DFT results

GGA-PBEsol run on Pb5S6Sn (P-3m1, trigonal), keeping the Pb5SnSe6 lattice finished: theoretical minimum direct band gap = 0.352 eV
HSE run on ordered CuAlSe0.5S1.5 (C2, monoclinic) finished: theoretical minimum direct band gap = 2.859 eV
HSE run on AuCl6Cu (R-3, rhombohedral) (remark: doubtful) finished: theoretical minimum direct band gap = 0.711 eV
evGW0@PBEsol run on ordered Mg0.25Cd0.75S (I-42m, tetragonal) finished: theoretical minimum direct band gap = 2.759 eV
HSE run on C6PbSi5 (P31m, trigonal) finished: theoretical minimum direct band gap = 3.475 eV, reciprocal of the direction-averaged inverse hole effective mass = 0.605 m₀
HSE run on InAl5As3P3 (P3m1), -1% biaxial strain in the (0001) plane finished: theoretical minimum direct band gap = 2.010 eV, strain-induced change in total energy = 2.484 meV per atom, average of the two in-plane principal stresses (tension taken as positive) = -1.792 GPa
HSE03 run on LuS4Ta (P2/c, monoclinic) finished: theoretical minimum direct band gap = 1.689 eV, reciprocal of the direction-averaged inverse hole effective mass = 0.454 m₀, G_VRH = 32.42 GPa, E_VRH = 85.74 GPa, Poisson's ratio (Voigt–Reuss–Hill average) = 0.322, polycrystalline P-wave velocity = 4.424 km s⁻¹
GGA-PBEsol run on periclase (magnesia), uniaxially strained by +0.5% along [111] finished: theoretical minimum direct band gap = 4.586 eV [observed: unstrained MgO (Fm-3m): band gap 7.8 eV]
HSE run on TiSn2S4Se2 (P-3m1) finished: theoretical minimum direct band gap = 1.062 eV, reciprocal of the direction-averaged inverse hole effective mass = 0.429 m₀
B3LYP run on GaPS2SeTe (P1, triclinic), keeping the AlPS2TeSe lattice finished: theoretical minimum direct band gap = 2.971 eV
HSE run on ordered Mg0.4Zn0.6S0.2Se0.8 (R3m, rhombohedral), ε_biax = +0.8% in the (10-10) plane finished: theoretical minimum direct band gap = 2.551 eV, strain-induced change in total energy = 0.950 meV per atom, average of the two in-plane principal stresses (tension taken as positive) = 0.796 GPa
TASK run on NbO5V (P4/nmm, tetragonal) finished: theoretical minimum direct band gap = 2.539 eV
HISS+SOC run on pyrochlore lutetium digermanate (Fd-3m, cubic) finished: theoretical minimum direct band gap = 6.536 eV
DFT-LDA run on lithium zinc arsenide (F-43m, cubic), keeping the LiZnP lattice finished: theoretical minimum direct band gap = 1.360 eV [observed: unstrained LiZnAs (F-43m): band gap 1.5 eV (direct)]
r2SCAN+SOC run on ordered Hg0.5Zn0.5Se (Cm, monoclinic), at 4 GPa finished: theoretical minimum direct band gap = 0.453 eV
r2SCAN+D3(BJ) run on NaAlSbH (P63mc) finished: theoretical minimum direct band gap = 2.683 eV
PBE0 run on Al4As2NP (I-4, tetragonal) finished: theoretical minimum direct band gap = 2.307 eV
QSGW run on K2BaMgP2 (P-4m2) finished: theoretical minimum direct band gap = 1.860 eV
DD-RSH-CAM run on aluminium nitride (P4_2/mnm, tetragonal), uniaxially strained by +3% along [110] finished: theoretical minimum direct band gap = 5.881 eV [observed: AlN (F-43m): smallest direct gap 5.93 eV (film, spectroscopic ellipsometry)]
HSE run on ordered Sc0.5In0.25Al0.25N (R-3m, rhombohedral), +1.5% biaxial (0001) strain at constant perpendicular cell length finished: theoretical minimum direct band gap = 3.432 eV
HSE run on BrFOSn2 (Cmme, orthorhombic) (remark: doubtful: the cell's symmetry or starting geometry may have kept it from a lower structure) finished: theoretical minimum direct band gap = 2.669 eV
HSE run on AlCd2NaS4 (I-42m, tetragonal) finished: theoretical minimum direct band gap = 3.125 eV, reciprocal of the direction-averaged inverse hole effective mass = 0.827 m₀, G_VRH = 17.48 GPa, E_VRH = 47.08 GPa, C11 = 75.80 GPa, C12 = 43.68 GPa
LMBJ run on IMgSbSe2 (C2/m, monoclinic) finished: theoretical minimum direct band gap = 1.703 eV
GW (G0W0 from HSE06) run on AuClIRb (R3m, rhombohedral) finished: theoretical minimum direct band gap = 6.564 eV